Simulation summary

Q: What does PW91 give for SnSiO4 (Cmmm) (-1% biaxial strain in the (001) plane)?
A: The V/N is 10.1 A^3/atom.

Q: What does r2SCAN give for orthorhombic Zr3Sn2CGe4 (#44)?
A: The V/N is 25.7 A^3/atom.

Task: estimate the optB88-vdW result for Zr3Si3P8 (P-6).
Answer: calculated bandgap 0.00 eV

Task: estimate the PBEsol result for orthorhombic cadmium mercury sulfide (Cd2HgS3) (#44) (-0.75% biaxial strain parallel to (001)).
Answer: longest Cd bond length in the first coordination shell 2.520 Å and strain perpendicular to the (001) plane 1.115 %

Q: What does PBE give for fluorite-type SnO2 (lattice fixed to that of ZrO2) (remark: without LO-TO splitting)?
A: The highest optical phonon frequency at Γ is 523 cm⁻¹.
As measured, unstrained SnO2 (rutile, P42/mnm) has a highest zone-centre phonon of 779.2 cm⁻¹ (powder, Raman).

Task: estimate the PBEsol result for tetragonal TiCdO2Se (#123) (lattice fixed to that of CdTiO2S).
Answer: mean density of states in a window of roughly ±0.2 eV centred on E_F 0.143 states/eV per atom

Task: estimate the PET-OMAD-S (machine-learned potential) result for monoclinic lanthanum yttrium nitride (LaYN2) (#12).
Answer: V/N 16.3 A^3/atom

Q: What does PBE give for tetragonal NiMo intermetallic (#123)?
A: The frequency of the lowest Γ-point optical mode (negative values denote imaginary frequencies) is 175.3 cm⁻¹.